Computed values

## TaSSe (P-6m2, #187)
PBE+D3(BJ) results
remark: without LO-TO splitting
highest zone-center phonon: 387 cm⁻¹

## MnPdCo (I4mm, #107)
MACE-MPA-0 (machine-learned potential) results
remark: not the ground state; doubtful: it relaxed to a cell whose proportions differ from the given one's by over 8%; without LO-TO splitting
highest zone-center phonon: 205 cm⁻¹

## CuNi (Pm-3m, #221)
EAM (force field) results
remark: without LO-TO splitting
highest zone-center phonon: 236 cm⁻¹

## SnMg2SiO6 (R3, #146)
r2SCAN meta-GGA results
remark: without LO-TO splitting
highest zone-center phonon: 714 cm⁻¹

## VTaS5 (I4mm, #107)
PET-MAD-S 1.6 (machine-learned potential) results
remark: without LO-TO splitting
highest zone-center phonon: 464 cm⁻¹

## PbSiP2 (P3m1, #156)
PBE+D3 results
remark: without LO-TO splitting
highest zone-center phonon: 522 cm⁻¹

## cesium hexafluorobismuthate (CsBiF6) (R-3, #148), (0001)-plane biaxial strain: -0.5%
DFT (PBE) results
remark: without LO-TO splitting
highest zone-center phonon: 512 cm⁻¹

## CdZrN2 (R-3m)
MACE-MPA-0 (machine-learned potential) results
remark: without LO-TO splitting
highest zone-center phonon: 563 cm⁻¹

## α-tin, (001)-plane biaxial strain: -0.75%
PET-OMat-S (machine-learned potential) results
remark: without LO-TO splitting
highest zone-center phonon: 180 cm⁻¹
experiment: Sn (diamond cubic (alpha-Sn), Fd-3m): highest zone-centre phonon = 198 cm⁻¹ (film, 300 K, Raman spectroscopy)

## rhombohedral perovskite potassium niobium oxide, external pressure of 6 GPa
DFT (PBEsol) results
remark: without LO-TO splitting
highest zone-center phonon: 570 cm⁻¹
experiment: KNbO3 (R3m) at ambient pressure: highest zone-centre phonon = 600 cm⁻¹ (A1(TO) frequency)

## GaInSSe (P-6m2, #187), (0001)-plane biaxial strain: -1.5%
PET-OMAD-S+D3(BJ) (machine-learned potential) results
remark: without LO-TO splitting
highest zone-center phonon: 334 cm⁻¹

## Cd2PI (R3m, #160), (0001)-plane biaxial strain: -1.5%
PET-OMat-S+D3(BJ) (machine-learned potential) results
remark: without LO-TO splitting
highest zone-center phonon: 297 cm⁻¹

## AlTc2 (I4/mmm, #139), -2.25% [001] uniaxial strain, lateral dimensions fixed
r2SCAN meta-GGA results
remark: without LO-TO splitting
highest zone-center phonon: 366 cm⁻¹

## ZrCo3B2 (P6/mmm)
r2SCAN meta-GGA results
remark: without LO-TO splitting
highest zone-center phonon: 659 cm⁻¹

## Hf2SrBaO6 (I-42m, #121)
SevenNet-0 (machine-learned potential) results
remark: without LO-TO splitting
highest zone-center phonon: 788 cm⁻¹

## NiNa2O2 (I4/mmm, #139)
DFT (PBEsol) results
remark: not the ground state; without LO-TO splitting
highest zone-center phonon: 810 cm⁻¹